Computed values

1. WTe₂ [Pa-3, cubic]: hybrid DFT (HSE06) calculated band gap 0.00 eV [experiment: WTe2 (1T' monolayer, Pmn21): band gap 0.06 eV (monolayer, film, doped, ARPES)]
2. RbTlBi2O4 [C2], +2% uniaxial strain along [100], other dimensions held: HSE06@PBE calculated band gap 3.14 eV